Zn6Se2STe3 in P31m by PBE => average volume per atom 26 A^3/atom
Y3ThP8 in Pm by PBEsol => average volume per atom 19 A^3/atom
Bi2Te3 in R-3m by r²SCAN+D3(BJ) => theoretical energy gap 0.5 eV; vs experimental value: band gap = 0.17 eV (rhombohedral tetradymite)
Ca2Pd3Ge in R-3m by vdW-DF-C09 => mean density of states in a window of roughly ±0.4 eV centred on E_F 0.351 states/eV per atom
Sn2S3Se in P2/m, Bi substituting for Se, 1 in 4 by B3LYP (remark: doubtful: the moment doesn't fit the electron count, so bands are partly filled on this k-mesh) => theoretical energy gap between occupied and unoccupied states 0.000 eV, total spin moment m_s of the cell 0.503 μB, highest spin moment of any atom 0.226 μB
ordered ZnS0.5Se0.5 in R3m by PBEsol => average volume per atom 21 A^3/atom
Al3N2P in P3m1, neutral H interstitial, 24-atom cell, from the pure elements by revPBE (remark: doubtful: it includes the strain energy of another functional's geometry) => defect formation energy 0.3 eV
NaCl-type GaN(001) surface, d_slab = 12.7 Å by PBE => electron affinity (EA) 4.4 eV; vs experimental value: GaN (P63mc): electron affinity = 4.1 eV (n-type)